Computed values

HSE06 run on VPt3 [Pm-3m], +1.5% uniaxial strain along [001] finished: volume = 14.9 Å3/atom [experiment: unstrained VPt3 (Pm-3m): volume 14.49 Å³/atom (diffraction)]
PBEsol run on ramsdellite-type titanium(IV) oxide, at a pressure of 20 GPa (remark: without LO-TO splitting) finished: highest-frequency Γ mode without LO–TO splitting = 853 1/cm [experiment: TiO2 (rutile, P42/mnm) at ambient pressure: highest zone-centre phonon 826 cm⁻¹ (Raman-active B2g mode)]
PBEsol run on Pb5SnIr6 [R32] finished: average DOS within approximately ±0.4 eV of the Fermi level = 0.575 states/eV per atom, polycrystalline shear modulus in the Voigt-Reuss-Hill approximation = 50.56 GPa, modulus of elasticity (Hill average) = 136.3 GPa, max. Γ phonon freq. (computed cell) = 180.9 1/cm, enthalpy of mixing ΔH_mix from the P63/mmc end members IrSn and IrPb = 0.318 meV/atom, Poisson's ratio (Voigt–Reuss–Hill average) = 0.348
LDA run on ZnRb2GeS4 [I-42m] (remark: without LO-TO splitting) finished: highest-frequency Γ mode without LO–TO splitting = 388 1/cm